Calculated properties

Q: What does DFT (PBEsol) give for Ge substituting for O in anatase TiO2 (I41/amd) (1 in 20)?
A: The calculated maximum bandgap in the neighbourhood of the Fermi energy is 1.804 eV and the calculated HOMO-LUMO gap is 0.233 eV.
Measurements on undoped TiO2 (anatase, I41/amd) find a band gap of 3.2 eV (bulk).

Task: estimate the DD-r²SCANH result for Cl substituting for O (site 1 of 2) in Ca2VO3 (Immm) (1 in 24).
Answer: calculated maximum bandgap in the neighbourhood of the Fermi energy 1.927 eV, calculated HOMO-LUMO gap 1.927 eV, cell spin magnetic moment 1 μB and highest spin moment of any atom 2.849 μB

Task: estimate the WC result for tin on the magnesium site (Sn<sub>Mg</sub>) in Mg<sub>2</sub>C<sub>3</sub> (#12) (on 1 of 24 sublattice sites).
Answer: calculated maximum bandgap in the neighbourhood of the Fermi energy 1.172 eV and calculated HOMO-LUMO gap 1.172 eV

Q: What does AM05 give for cesium on the potassium site (Cs<sub>K</sub>) (10-fold site) in K<sub>5</sub>PdO<sub>2</sub>Br (#123) (on 1 of 20 sublattice sites)?
A: The calculated maximum bandgap in the neighbourhood of the Fermi energy is 0.614 eV and the calculated HOMO-LUMO gap is 0.614 eV.

Q: What does r²SCANh give for Sn substituting for Ge in B20 RuGe (P213) (1 in 16)?
A: The calculated maximum bandgap in the neighbourhood of the Fermi energy is 0.525 eV and the calculated HOMO-LUMO gap is 0.525 eV.
As measured, undoped RuGe (B20 cubic, P213) has a band gap of 0.15 eV (ceramic, electrical resistivity).

Task: estimate the HSE06 hybrid DFT result for a neutral selenium-on-indium antisite defect (Se<sub>In</sub>) (site 7 of 8) in a sheet of ordered InTe<sub>0.25</sub>Se<sub>0.375</sub>S<sub>0.375</sub> (calculated in a cell of 32 atoms) (remark: doubtful: the cell, or its vacuum, may be too small for this result).
Answer: calculated maximum bandgap in the neighbourhood of the Fermi energy 1.362 eV and calculated HOMO-LUMO gap 1.362 eV

Task: estimate the DFT (PBEsol) result for the neutral oxygen self-interstitial (O<sub>i</sub>) in ordered Mg<sub>0.5</sub>Zn<sub>0.5</sub>In<sub>2</sub>O<sub>4</sub> (#160) (calculated in a cell of 28 atoms).
Answer: calculated maximum bandgap in the neighbourhood of the Fermi energy 0.425 eV and calculated HOMO-LUMO gap 0.425 eV

Q: What does DFT-LDA give for a neutral zinc-on-magnesium antisite defect (Zn<sub>Mg</sub>) (site 1 of 2) in Mg<sub>3</sub>Zn<sub>4</sub>O<sub>7</sub> (#12) (calculated in a cell of 28 atoms)?
A: The calculated maximum bandgap in the neighbourhood of the Fermi energy is 2.018 eV and the calculated HOMO-LUMO gap is 2.018 eV.

Q: What does r2SCAN meta-GGA give for carbon on the arsenic site (C<sub>As</sub>) (site 1 of 4) in ordered Ga<sub>0.75</sub>Al<sub>0.25</sub>As (#156) (on 1 of 16 sublattice sites)?
A: The calculated maximum bandgap in the neighbourhood of the Fermi energy is 0.822 eV and the calculated HOMO-LUMO gap is 0.000 eV.
In the lab, Ga0.75Al0.25As (alloy, F-43m) shows a band gap of 1.81 eV (film, 300 K, direct, reflectivity).

Task: estimate the HISS result for FeVO<sub>4</sub> (#74).
Answer: calculated maximum bandgap in the neighbourhood of the Fermi energy 3.660 eV, calculated HOMO-LUMO gap 3.660 eV and highest spin moment of any atom 4.242 μB
Experimentally, FeVO4 (P-1) has an optical gap of 2.1 eV and an ordered moment of 4.51 μB (for Fe, the largest of three sites, along the ellipse's major axis, at 2 K, by neutron diffraction).

Q: What does HSE06 hybrid DFT give for a neutral vacancy on the aluminum sublattice (V<sub>Al</sub>) (site 3 of 3) in In<sub>4</sub>Al<sub>3</sub>P<sub>5</sub>Sb<sub>2</sub> (#8) (calculated in a cell of 42 atoms) (remark: doubtful)?
A: The calculated maximum bandgap in the neighbourhood of the Fermi energy is 0.667 eV and the cell spin magnetic moment is 1 μB.

Q: What does GW (G₀W₀@PBE) give for a neutral vacancy on the sulfur sublattice (V<sub>S</sub>) (site 3 of 3) in Pb<sub>7</sub>S<sub>5</sub>Se<sub>2</sub> (#166) (calculated in a cell of 42 atoms)?
A: The calculated maximum bandgap in the neighbourhood of the Fermi energy is 0.515 eV and the calculated HOMO-LUMO gap is 0.515 eV.

Q: What does TASK give for Sn3SiO8 (Immm)?
A: The calculated maximum bandgap in the neighbourhood of the Fermi energy is 3.256 eV and the calculated HOMO-LUMO gap is 3.256 eV.

Task: estimate the HSEsol+SOC result for tellurium on the selenium site (Te<sub>Se</sub>) (site 4 of 4) in ordered In<sub>0.25</sub>Ga<sub>0.75</sub>Se (#186) (on 1 of 24 sublattice sites).
Answer: calculated maximum bandgap in the neighbourhood of the Fermi energy 1.393 eV and calculated HOMO-LUMO gap 1.393 eV

Task: estimate the HSE12 result for a neutral zinc-on-cadmium antisite defect (Zn<sub>Cd</sub>) (next to 3 S and 1 Te) in ordered Cd<sub>0.5</sub>Zn<sub>0.5</sub>S<sub>0.75</sub>Te<sub>0.25</sub> (#6) (calculated in a cell of 32 atoms).
Answer: calculated maximum bandgap in the neighbourhood of the Fermi energy 1.939 eV and calculated HOMO-LUMO gap 1.939 eV

Q: What does revPBE0 give for Cs substituting for Ba (8-fold site) in Ba4IrO6 (R-3c) (1 in 16)?
A: The calculated maximum bandgap in the neighbourhood of the Fermi energy is 1.219 eV, the calculated HOMO-LUMO gap is 0.604 eV, the cell spin magnetic moment is 5 μB and the highest spin moment of any atom is 0.804 μB.

Task: estimate the HSE06 hybrid DFT result for Rb<sub>3</sub>NbSeTe<sub>3</sub> (#160).
Answer: calculated maximum bandgap in the neighbourhood of the Fermi energy 1.930 eV and calculated HOMO-LUMO gap 1.930 eV

Task: estimate the HSE06 hybrid DFT result for Mo6S7Br (R-3) (far pair).
Answer: calculated maximum bandgap in the neighbourhood of the Fermi energy 0.992 eV and calculated HOMO-LUMO gap 0.000 eV

Task: estimate the B1WC result for wurtzite ZnSe.
Answer: calculated maximum bandgap in the neighbourhood of the Fermi energy 2.398 eV and calculated HOMO-LUMO gap 2.398 eV
When it is measured, the band gap is 2.83 eV (wurtzite, 300 K, direct).

Task: estimate the r²SCAN0 result for K<sub>3</sub>AuSe<sub>2</sub> (#167).
Answer: calculated maximum bandgap in the neighbourhood of the Fermi energy 3.956 eV and calculated HOMO-LUMO gap 3.956 eV

Task: estimate the HSE06 hybrid DFT result for lead on the aluminum site (Pb<sub>Al</sub>) in GaAlS<sub>2</sub>Se (#8) (on 1 of 6 sublattice sites).
Answer: calculated maximum bandgap in the neighbourhood of the Fermi energy 1.511 eV, calculated HOMO-LUMO gap 0.516 eV, cell spin magnetic moment 1 μB and highest spin moment of any atom 0.234 μB

Q: What does r²SCAN+rVV10 give for a neutral Se vacancy (site 1 of 3) in Ge4SSe3 (P21/m) (32-atom cell)?
A: The calculated maximum bandgap in the neighbourhood of the Fermi energy is 0.705 eV and the calculated HOMO-LUMO gap is 0.705 eV.
Measurements on GeS0.25Se0.75 (alloy, Pnma) find a band gap of 1.27 eV (nanostructure, diffuse reflectance).

Task: estimate the SCAN+rVV10 result for Si substituting for O in pyrite-type SnO2 (Pa-3) (6.25% Si).
Answer: calculated maximum bandgap in the neighbourhood of the Fermi energy 1.000 eV and calculated HOMO-LUMO gap 0.526 eV
When undoped SnO2 (rutile, P42/mnm) is measured, the band gap is 3.5 eV.

Task: estimate the mBEEF result for Ge<sub>2</sub>Si (#20).
Answer: calculated maximum bandgap in the neighbourhood of the Fermi energy 1.083 eV and calculated HOMO-LUMO gap 1.083 eV